- tetragonal niobium phosphide (NbP) in I4_1md, tetragonal, (110) surface plane, t_film = 10.6 Å: DFT-r2SCAN theoretical band-gap energy 0.00 eV [observed: bulk NbP (I41md): band gap = 0 eV (a metal, no gap)]
- monoclinic Ta2NbCo8Al in C2/m, monoclinic: DFT-PBE cell volume per atom 12.3 Å³ per atom
- zinc-blende GaP in F-43m: GLLB-SC theoretical band-gap energy 2.52 eV [observed: band gap = 2.26 eV (approximate)]
- TaWGe2Si2 in C2/m, (100) surface, 8.2 Å film: DFT-r2SCAN (remark: doubtful: it includes the strain energy of another functional's geometry) surface energy per unit area 1.78 J/m²
- trigonal TaMoS2Se2 in P3m1, trigonal, As-for-S substitution (next to 3 Ta), 1 out of 8: rev-vdW-DF2 DOS near EF (about ±0.4 eV) 0.379 states/eV per atom
- Na2MgC2O6 in R-3, N substituting for O, 1 in 24: DFT-r2SCAN total spin magnetic moment of the cell 1 Bohr magnetons
- TaRu in R-3m, (11-20) surface, 7.3 Å film: DFT-PBEsol DOS near EF (about ±0.2 eV) 1.203 states/eV per atom
- Ga3AsPSb in P1: r2SCAN+D3(BJ) (remark: doubtful: it includes the strain energy of another functional's geometry) alloy formation enthalpy from the Imm2 parent compounds Ga3As2Sb and Ga3P2Sb 1.371 meV per atom